First-principles data

With PBE+U, we obtain for Al3Ga2Eu3 [P63/mmc] an average volume per atom of 24.8 Å^3/atom.

Calculations on TiVGe2Si2 [F222] (+2.25% shear strain between [001] and [100]) with DFT-LDA yield a N(E) within ~0.2 eV of EF of 0.356 states/eV per atom.

With r2SCAN+rVV10, we obtain for ordered AgGa0.5Al0.5S2 [Fmm2] an average volume per atom of 21.0 Å^3/atom.

Calculations on Ta3WC4 [C2/c] with r2SCAN meta-GGA yield a N(E) within ~0.4 eV of EF of 0.299 states/eV per atom.

Calculations on gamma-gallium selenide [R3m] (+0.8% biaxial strain in the (0001) plane) with PBE+D3(BJ) yield an average volume per atom of 24.8 Å^3/atom. When unstrained GaSe (P63/mmc) is measured, the volume is 24.13 Å³/atom (diffraction).

With GGA-PBEsol, we obtain for ordered GaTe0.25Se0.5S0.25 [Cm] (+1.2% biaxial strain in the (001) plane) an electron effective mass m* of 0.18 m_0.

With GGA-PBEsol, we obtain for paraelectric LiNbO3 [R-3c] an average volume per atom of 10.7 Å^3/atom. Experiment gives LiNbO3 (R-3c) a volume of 10.29 Å³/atom (diffraction).

With HSE06 hybrid DFT, we obtain for ordered Ge0.25Si0.75O2 [Cmmm] (+1.6% biaxial strain in the (001) plane) a theoretical Eg (direct) of 5.790 eV.

Calculations on CuAsF4 [R-3m] with DFT-LDA yield a mh* (harmonic average over directions) of 3.953 m_0.

Calculations on hexagonal boron nitride (-2.4% uniaxial strain along [0001], other dimensions held) with rev-vdW-DF2 (remark: without LO-TO splitting) yield a highest phonon wavenumber at q = 0 (without LO–TO splitting) of 1346 cm⁻¹. Experiment gives unstrained BN (hexagonal, AA' stacking, P63/mmc) a highest zone-centre phonon of 1367 cm⁻¹ (infrared spectroscopy).

Calculations on Pd2CoCa2As4 [I4/mmm] with GGA-PBE yield an average volume per atom of 19.1 Å^3/atom.

With GGA-PBEsol, we obtain for a sheet of WMoSe4 (remark: without LO-TO splitting) a highest phonon wavenumber at q = 0 (without LO–TO splitting) of 343 cm⁻¹.

With GGA-PBE, we obtain for Nowotny–Juza lithium zinc phosphide (-2% biaxial strain in the (001) plane) an εs of 15.3. In the lab, unstrained LiZnP (zincblende, F-43m) shows a static permittivity of 9.6.

With GGA-PBEsol, we obtain for SnMoSe4 [Imma] an average volume per atom of 25.7 Å^3/atom.

Calculations on SnGe3O8 [Immm] (-2.4% uniaxial strain along [010]) with GGA-PBEsol yield a theoretical Eg (direct) of 1.331 eV.

With GGA-PBEsol, we obtain for NbTaO5 [I4mm] (at 8 GPa) (remark: doubtful) a mh* (harmonic average over directions) of 1.456 m_0.

With MACE-MPA-0 (machine-learned potential), we obtain for In3Al2PSb4 [R3m] (remark: without LO-TO splitting) a highest phonon wavenumber at q = 0 (without LO–TO splitting) of 389 cm⁻¹.

With GGA-PBEsol, we obtain for Ta2Nb2AsBi3 [C2] a theoretical band gap of 0.00 eV.

With PBE+U, we obtain for VLi2OF5 [P31] a maximum atom-resolved spin moment of 0.000 μB.

With GGA-PBE, we obtain for PdPtNi2 [Pmmm] an average volume per atom of 13.3 Å^3/atom.

With PBE+D3(BJ), we obtain for PtTaTe4 [P2/m] a mass per unit volume of 9.500 g/cm^3, an average nearest-neighbor distance of 2.732 Å, an a-axis lattice constant of 5.801 Å, a lattice constant b of 3.837 Å, a cell parameter along the c axis of 6.963 Å and a conventional unit-cell parameter β of 91.12 °.

Calculations on Zn2MgS3 [Cc] (+5.4% shear strain between [001] and [010]) with DFT-LDA yield a theoretical Eg (direct) of 2.329 eV.

Calculations on ordered In0.25Ga0.75As0.5Sb0.5 [Amm2] (+4.5% biaxial strain in the (010) plane) with GGA-PBE yield an average volume per atom of 30.2 Å^3/atom.

With GGA-PBEsol, we obtain for GaAlSe3 [R-3] a formation energy per atom of -0.61 eV atom⁻¹.

Calculations on PdIrGe2 [P21] with PET-OMat-S (machine-learned potential) yield an incompressibility of 151 GPa.

Calculations on potassium tetrafluoroscandate [I-4m2] with GGA-PBE yield a frequency of the lowest Γ-point optical mode (negative values denote imaginary frequencies) of -126.7 cm⁻¹ and an ε∞ (isotropic average) of 2.050.

With GGA-PBEsol, we obtain for Ti2FeS4 [C2/m] (+3% biaxial strain in the (001) plane, other dimensions held) (remark: doubtful: the average over energy may be far from the value at the Fermi level itself, and can even change the other way) a N(E) within ~0.2 eV of EF of 0.619 states/eV per atom.

With vdW-DF-C09, we obtain for marcasite-type ruthenium diantimonide (+2.4% biaxial strain in the (001) plane, other dimensions held) a frequency of the lowest Γ-point optical mode (negative values denote imaginary frequencies) of 85.90 cm⁻¹.

With GGA-PBE, we obtain for ordered Cd0.2Zn0.8S [R3m] (+2.4% biaxial strain in the (10-10) plane, other dimensions held) an electron effective mass m* of 0.16 m_0.

Calculations on 2H-WTe2 [P63/mmc] with GW (G0W0@PBE) yield a theoretical band gap of 1.08 eV. Experimentally, WTe2 (1T' monolayer, Pmn21) has a band gap of 0.06 eV (monolayer, film, ARPES).

Calculations on rock-salt tin antimonide [Fm-3m] with GGA-PBEsol yield an average volume per atom of 28.0 Å^3/atom. Measurements on it find a volume of 28.79 Å³/atom (diffraction).

Calculations on CuZnO2 [P3m1] with DFT-LDA yield an a-axis lattice constant of 3.131 Å, a cell parameter along the c axis of 5.186 Å, a mass per unit volume of 6.068 g/cm^3 and an average nearest-neighbor distance of 1.912 Å.